## K2Na5O2Br3 (space group No. 139)
PBEsol results
volume: 22.4 A^3/atom

## YPt2 (space group P63/mmc)
r2SCAN results
volume: 18.7 A^3/atom
measured: YPt2 (Fd-3m): volume 18.12 Å³/atom (diffraction)

## AuGa (space group No. 62)
r2SCAN results
volume: 17.7 A^3/atom
measured: volume 17.14 Å³/atom (diffraction)

## Rh3PbB2 (space group R-3m)
r²SCAN+rVV10 results
volume: 13.6 A^3/atom

## Mg3Pt3Bi2Sb (space group No. 156)
r2SCAN results
volume: 21.9 A^3/atom

## B2SeS (space group P2/m)
rev-vdW-DF2 results
volume: 15.0 A^3/atom

## CsAgCrO5 (space group No. 11)
r²SCAN+U results
volume: 18.5 A^3/atom

## K2SrBr3Cl (space group No. 81)
r2SCAN results
volume: 31.6 A^3/atom